Simulation summary

Task: estimate the DFT (r2SCAN) result for Mg5CdHfO8 (space group Immm).
Answer: average distance between Cd and its 6 nearest neighbours 2.277 Å

Q: What does PET-MAD-S 1.6 (machine-learned potential) give for Hf2TiCN (space group R3m) (remark: doubtful: the cell is unstable against strain in DFT)?
A: The elastic stiffness constant C11 is 341.2 GPa, the elastic stiffness constant C12 is 83.70 GPa, the elastic stiffness constant C13 is 82.69 GPa, the elastic stiffness constant C33 is 347.3 GPa and the elastic stiffness constant C44 is 16.83 GPa.

Task: estimate the DFT (r2SCAN) result for Sr2GeO4 (strontium orthogermanate) (space group P21/m) (P = 4 GPa).
Answer: lowest q = 0 optical phonon frequency ν_opt (minus sign if imaginary) 19.22 cm^-1, ε_∞ (isotropic average) 3.157 and zero-frequency electronic refractive index (directional average) 1.777

Task: estimate the DFT (r2SCAN) result for chalcopyrite cadmium germanium diarsenide.
Answer: volume per atom 25.3 Å3/atom

Q: What does DFT-PBEsol give for GaAl2P3 (space group P3m1) ([0001] axis strained uniaxially by -0.8%)?
A: The theoretical E_gap is 1.39 eV.

Q: What does hybrid DFT (HSE06) give for Pb2HgSnSe4 (space group P2/m)?
A: The formation enthalpy is -0.41 eV per atom.

Q: What does PET-OMAD-S (machine-learned potential) give for AgAlSiSe4 (space group I-4) ([001] axis strained uniaxially by +1%)?
A: The strain energy per atom is 0.257 meV/atom and the σ (uniaxial, tension positive) is 0.352 GPa.

Task: estimate the hybrid DFT (HSE06) result for rhombohedral double perovskite Ba2BiTaO6 (+2% biaxial strain in (10-10), no Poisson relaxation) (remark: doubtful: the cells may differ in a second way, such as a distortion that only some of them made, so their differences needn't come from the stated change).
Answer: theoretical E_gap 3.63 eV
Experiment gives Ba2BiTaO6 (R-3) a band gap of 3.2 eV (film, 40 nm, optical absorption).

Q: What does vdW-DF2 give for SrCu2Al (space group R-3m) (remark: without LO-TO splitting)?
A: The highest Γ-point phonon frequency is 275 cm^-1.

Task: estimate the DFT-PBEsol result for Mo3In (space group P4/mmm).
Answer: lowest q = 0 optical phonon frequency ν_opt (minus sign if imaginary) 120.5 cm^-1

Task: estimate the SCAN result for RbZnBi (space group P-6m2).
Answer: DOS within ~0.2 eV of E_F 0.057 states/eV per atom

Task: estimate the DFT-PBEsol result for Ag2ZnSiS2Te2 (space group C2) (remark: doubtful).
Answer: ε_∞ (isotropic average) 9.370 and zero-frequency electronic refractive index (directional average) 3.061

Q: What does DD-RSH-CAM give for Ga2Se3 (digallium triselenide) (space group I41md) (-1.2% equibiaxial strain in (001))?
A: The theoretical E_gap is 3.30 eV.
When unstrained Ga2Se3 (β, Cc) is measured, the band gap is 2.04 eV (77 K, indirect, electroabsorption).

Task: estimate the DFT (r2SCAN) result for Cs2SrCdBi2 (space group P-4m2) (remark: without LO-TO splitting).
Answer: highest Γ-point phonon frequency 138 cm^-1

Task: estimate the HSE06+BSE result for Sr2SeI2 (space group P-3m1).
Answer: refractive index n at 589 nm with electron-hole interaction 2.295

Task: estimate the DFT (r2SCAN) result for ordered ScAuSn0.25Ge0.75 (space group P-43m).
Answer: formation enthalpy -0.80 eV per atom